Computed values

crystal, symmetry, system, functional, remark, calculated band gap [eV], observed
Rb2CdCl2Br2, I4/mmm, "(001) surface, 8.4 Å film", BEEF-vdW, -, 3.00, -
BaMg₂PtAg, Fmm2, -, GGA-PBEsol, -, 0.00, -
niobium disulfide (NbS₂), P6̄m2, "free-standing 2D crystal, 2 layers thick", v2-sregTM, -, 0.00, "bulk NbS2 (P63/mmc): band gap 0 eV (a metal, no gap)"
LaSc₃N₂O₃, Cm, -, r²SCAN, -, 1.93, -
Li2MgCoN2, R3m, -, HSE, not the ground state, 1.40, -
LiGaSi (110), F4̄3m, 16.4 Å thick layer, HSE, -, 0.00, -
CuNi3Al6, Amm2, -, GGA-PBEsol, -, 0.00, -
TiRhAs, F4̄3m, -, DD-RSH-CAM, -, 1.56, -